Simulation summary

HSE06@PBE run on MgTe [P6422, no. 181] finished: computed band gap = 2.60 eV; vs experimental value: MgTe (phase not stated): band gap 3.49 eV
GW (G0W0 from PBE) run on ordered Ga0.25Al0.75N [Pm, no. 6] finished: computed band gap = 4.82 eV; vs experimental value: Ga0.25Al0.75N (alloy, P63mc): band gap 5.2 eV (film, doped, 295 K, photoluminescence)